{"compound": "TaSbO₄", "space_group": "Pna2₁, orthorhombic", "method": "r2SCAN", "formation energy [eV/atom]": -2.4}
{"compound": "CaMg₂", "space_group": "Fd-3m, cubic", "method": "PBEsol", "formation energy [eV/atom]": -0.1, "experimental value": "CaMg2 (P63/mmc): formation enthalpy -39.3 kJ/mol"}
{"compound": "ScHf₃N₄", "space_group": "R-3m, rhombohedral", "method": "r2SCAN", "formation energy [eV/atom]": -2.0}
{"compound": "HfTi₄InGaC₃", "space_group": "R3m, rhombohedral", "method": "r2SCAN", "formation energy [eV/atom]": -0.9}
{"compound": "Ag₂PdPtS₄", "space_group": "P2/m, monoclinic", "method": "HSE06", "formation energy [eV/atom]": -0.3}
{"compound": "KMgP", "space_group": "P4/nmm", "method": "r²SCAN+rVV10", "formation energy [eV/atom]": -0.8}
{"compound": "Li₂DyRhPt₂", "space_group": "P-3m1, trigonal", "method": "PBEsol", "formation energy [eV/atom]": -0.6}
{"compound": "Ca₂YCu₂Si₂S", "space_group": "R-3m, rhombohedral", "method": "r2SCAN", "formation energy [eV/atom]": -1.1}
{"compound": "MgZr₄N₆", "space_group": "C2, monoclinic", "method": "HSE06", "formation energy [eV/atom]": -1.5}
{"compound": "Ag₃AsSe₄", "space_group": "Pmn2₁, orthorhombic", "method": "r²SCAN+rVV10", "formation energy [eV/atom]": -0.1}
{"compound": "B₃ON₂F", "space_group": "Cm, monoclinic", "method": "r²SCAN+rVV10", "formation energy [eV/atom]": -1.9}
{"compound": "LiC₆", "space_group": "P-6m2, hexagonal", "method": "r2SCAN", "formation energy [eV/atom]": 0.1}
{"compound": "Ca₂MgSiF₂", "space_group": "P6₃/mmc, hexagonal", "method": "r2SCAN", "formation energy [eV/atom]": -2.2}
{"compound": "Pt5SiSb", "space_group": "P4/mmm", "method": "r2SCAN", "formation energy [eV/atom]": -0.4}
{"compound": "ordered GeTe₀.₇₅Se₀.₂₅", "space_group": "R3m, rhombohedral", "method": "r²SCAN+rVV10", "formation energy [eV/atom]": -0.1}
{"compound": "HfTa3Ge4As4", "space_group": "P4mm", "method": "r2SCAN", "formation energy [eV/atom]": -0.5}
{"compound": "CaNi₂Cu₂Si", "space_group": "Cmmm, orthorhombic", "method": "r2SCAN", "formation energy [eV/atom]": -0.3}
{"compound": "CsTa₂RuTe₃", "space_group": "P2₁/m, monoclinic", "method": "vdW-DF3-opt2", "formation energy [eV/atom]": -0.5}
{"compound": "ordered ScGa₀.₅Al₀.₅", "space_group": "Amm2, orthorhombic", "method": "r2SCAN", "formation energy [eV/atom]": -0.6}
{"compound": "Dy₉S₈F₁₁", "space_group": "C2/m, monoclinic", "method": "r²SCAN+rVV10", "formation energy [eV/atom]": -3.6}
{"compound": "CaYHf2N4", "space_group": "R-3m", "method": "r2SCAN", "formation energy [eV/atom]": -1.9}
{"compound": "ReRu2IrSi6", "space_group": "Pbcn", "method": "r2SCAN", "formation energy [eV/atom]": -0.5}
{"compound": "Ti₃AgN", "space_group": "Pm-3m, cubic", "method": "r2SCAN", "formation energy [eV/atom]": -0.9}
{"compound": "Cs5RbIn2Bi2As2", "space_group": "C2/m", "method": "r²SCAN+rVV10", "formation energy [eV/atom]": -0.5}
{"compound": "Zr2NbC3", "space_group": "P63/mmc", "method": "r2SCAN", "formation energy [eV/atom]": -0.9}
{"compound": "HfGeO4", "space_group": "I41/amd", "method": "r2SCAN", "formation energy [eV/atom]": -2.8}
{"compound": "SbNOF₆", "space_group": "P-1, triclinic", "system": "no spin", "method": "r²SCAN+rVV10", "formation energy [eV/atom]": -1.9}
{"compound": "ZnIn₂SnAs₄", "space_group": "I-4, tetragonal", "method": "r²SCAN+rVV10", "formation energy [eV/atom]": -0.3}
{"compound": "Au₅Si₃", "space_group": "Pnc2, orthorhombic", "method": "PBEsol", "formation energy [eV/atom]": 0.0}
{"compound": "α-titanium monoxide", "method": "r²SCAN+U", "formation energy [eV/atom]": -2.6, "experimental value": "formation enthalpy -542.6 kJ/mol (298 K, Kubaschewski thermochemical tables)"}
{"compound": "Zr3Re3O", "space_group": "Fd-3m", "method": "r2SCAN", "formation energy [eV/atom]": -1.1}
{"compound": "K₅CuO₂(O₂)", "space_group": "Cc, monoclinic", "method": "r²SCAN+U", "formation energy [eV/atom]": -1.2}